{"compound": "FeCoPdNi", "space_group": "Pmmm", "method": "DFT-PBEsol", "remark": "without LO-TO splitting", "highest-frequency Γ mode without LO–TO splitting [1/cm]": 265}
{"compound": "Ge3C", "space_group": "P3m1", "method": "GFN1-xTB (tight binding)", "remark": "without LO-TO splitting", "highest-frequency Γ mode without LO–TO splitting [1/cm]": 500}
{"compound": "Ge2Pb3Si", "space_group": "No. 156", "method": "DFT (LDA)", "remark": "without LO-TO splitting", "highest-frequency Γ mode without LO–TO splitting [1/cm]": 307}
{"compound": "GeO", "system": "two-dimensional crystal", "method": "DFT-PBE", "remark": "without LO-TO splitting", "highest-frequency Γ mode without LO–TO splitting [1/cm]": 543}
{"compound": "ClCu2F", "space_group": "No. 123", "method": "DFT-PBEsol", "remark": "without LO-TO splitting", "highest-frequency Γ mode without LO–TO splitting [1/cm]": 328}
{"compound": "Ni3PSi5", "space_group": "No. 156", "method": "SevenNet-0 (machine-learned potential)", "remark": "without LO-TO splitting", "highest-frequency Γ mode without LO–TO splitting [1/cm]": 370}
{"compound": "PtS2", "space_group": "P-3m1", "system": "+1.6% uniaxial strain along [1-100], other dimensions held", "method": "PBE+D3(BJ)", "remark": "without LO-TO splitting", "highest-frequency Γ mode without LO–TO splitting [1/cm]": 327, "expt.": "PtS2 (P-3m1): highest zone-centre phonon = 343 cm⁻¹ (film, Raman)"}
{"compound": "NbO5W", "space_group": "No. 47", "method": "SevenNet-0 (machine-learned potential)", "remark": "without LO-TO splitting", "highest-frequency Γ mode without LO–TO splitting [1/cm]": 650}
{"compound": "C3Si2Sn", "space_group": "No. 119", "method": "DFT-PBEsol", "remark": "without LO-TO splitting", "highest-frequency Γ mode without LO–TO splitting [1/cm]": 793}
{"compound": "CuInS2", "space_group": "No. 194", "method": "PBEsol+U", "remark": "without LO-TO splitting", "highest-frequency Γ mode without LO–TO splitting [1/cm]": 442, "expt.": "CuInS2 (I-42d): highest zone-centre phonon = 328 cm⁻¹ (infrared spectroscopy)"}
{"compound": "InAlPAs", "space_group": "Pmm2", "system": "on the lattice of InGaPAs", "method": "DFT-PBEsol", "remark": "without LO-TO splitting", "highest-frequency Γ mode without LO–TO splitting [1/cm]": 401}
{"compound": "GeO4Si", "space_group": "No. 65", "system": "+1.6% (001) biaxial strain, out-of-plane dimension fixed", "method": "DFT-PBE", "remark": "without LO-TO splitting", "highest-frequency Γ mode without LO–TO splitting [1/cm]": 809}
{"compound": "GaAl5P3As3", "space_group": "P3m1", "method": "GFN1-xTB (tight binding)", "remark": "without LO-TO splitting", "highest-frequency Γ mode without LO–TO splitting [1/cm]": 431}
{"compound": "AlNd2O6Ti", "space_group": "No. 123", "method": "MACE-MPA-0 (machine-learned potential)", "remark": "not the ground state; without LO-TO splitting", "highest-frequency Γ mode without LO–TO splitting [1/cm]": 662}
{"compound": "Cu4HN", "space_group": "No. 215", "method": "DFT-PBEsol", "remark": "without LO-TO splitting", "highest-frequency Γ mode without LO–TO splitting [1/cm]": 1373}
{"compound": "layered hexagonal NSc", "method": "PET-OMAD-S (machine-learned potential)", "remark": "without LO-TO splitting", "highest-frequency Γ mode without LO–TO splitting [1/cm]": 508, "expt.": "NSc (Fm-3m): highest zone-centre phonon = 340.7 cm⁻¹ (film, spectroscopic ellipsometry)"}
{"compound": "In2Ga3P5", "space_group": "C2", "method": "GFN1-xTB (tight binding)", "remark": "without LO-TO splitting", "highest-frequency Γ mode without LO–TO splitting [1/cm]": 354}
{"compound": "AlBiGa2P4", "space_group": "No. 6", "method": "GFN1-xTB (tight binding)", "remark": "without LO-TO splitting", "highest-frequency Γ mode without LO–TO splitting [1/cm]": 401}
{"compound": "orthorhombic LaScO3", "space_group": "Pnma", "system": "+1.5% uniaxial strain along [100]", "method": "DFT-PBEsol", "remark": "without LO-TO splitting", "highest-frequency Γ mode without LO–TO splitting [1/cm]": 652}
{"compound": "MgNbO6Ta", "space_group": "No. 113", "system": "under uniaxial strain of -2.4% in the [001] direction", "method": "DFT-PBEsol", "remark": "without LO-TO splitting", "highest-frequency Γ mode without LO–TO splitting [1/cm]": 871}
{"compound": "CsCl-type AuMg", "system": "under uniaxial strain of +1.2% in the [001] direction", "method": "PET-OMat-S (machine-learned potential)", "remark": "without LO-TO splitting", "highest-frequency Γ mode without LO–TO splitting [1/cm]": 188}
{"compound": "AlB2-type HfB2", "space_group": "P6/mmm", "method": "PET-OMat-S (machine-learned potential)", "remark": "without LO-TO splitting", "highest-frequency Γ mode without LO–TO splitting [1/cm]": 790}
{"compound": "CdF4Zn", "space_group": "No. 65", "system": "at p = 9 GPa", "method": "PET-MAD-S 1.6+D3(BJ) (machine-learned potential)", "remark": "without LO-TO splitting", "highest-frequency Γ mode without LO–TO splitting [1/cm]": 573}
{"compound": "CdNi2O4", "space_group": "Fd-3m", "method": "MACE-MPA-0 (machine-learned potential)", "remark": "without LO-TO splitting", "highest-frequency Γ mode without LO–TO splitting [1/cm]": 583}
{"compound": "Al4GaInSb6", "space_group": "No. 156", "method": "DFT-PBE", "remark": "without LO-TO splitting", "highest-frequency Γ mode without LO–TO splitting [1/cm]": 314}
{"compound": "t-HfO2", "system": "under uniaxial strain of +2% in the [001] direction", "method": "PET-OMAD-S (machine-learned potential)", "remark": "without LO-TO splitting", "highest-frequency Γ mode without LO–TO splitting [1/cm]": 658, "expt.": "unstrained HfO2 (P21/c): highest zone-centre phonon = 773 cm⁻¹ (Raman scattering)"}
{"compound": "Ge2O8SiSn", "space_group": "No. 35", "method": "PET-MAD-S 1.6 (machine-learned potential)", "remark": "without LO-TO splitting", "highest-frequency Γ mode without LO–TO splitting [1/cm]": 863}
{"compound": "C2SiW", "space_group": "No. 156", "method": "MACE-MPA-0 (machine-learned potential)", "remark": "without LO-TO splitting", "highest-frequency Γ mode without LO–TO splitting [1/cm]": 741}
{"compound": "In2PSb", "space_group": "R3m", "method": "PET-MAD-S 1.6 (machine-learned potential)", "remark": "without LO-TO splitting", "highest-frequency Γ mode without LO–TO splitting [1/cm]": 297}
{"compound": "CdCl2-type Cl2Ni", "space_group": "No. 166", "system": "+2% (0001) biaxial strain", "method": "r2SCAN+rVV10", "remark": "without LO-TO splitting", "highest-frequency Γ mode without LO–TO splitting [1/cm]": 269}
{"compound": "CuKN2Ti", "space_group": "No. 115", "system": "+1% (001) biaxial strain", "method": "DFT (LDA)", "remark": "without LO-TO splitting", "highest-frequency Γ mode without LO–TO splitting [1/cm]": 548}
{"compound": "InGaAl2P4", "space_group": "P3m1", "system": "+3% biaxial strain in the (0001) plane, other dimensions held", "method": "GFN1-xTB (tight binding)", "remark": "without LO-TO splitting", "highest-frequency Γ mode without LO–TO splitting [1/cm]": 371}